DFT results

| Compound | System | lab value | Functional | Lattice constant a [Å] | Lattice constant c [Å] |
|---|---|---|---|---|---|
| alpha-germanium(II) telluride | at a (0001) biaxial strain of +1.6% | unstrained GeTe (R3m): a = 4.162, c = 10.672 Å (polycrystal, 295 K, XRD) | PBEsol | 4.230 | 10.34 |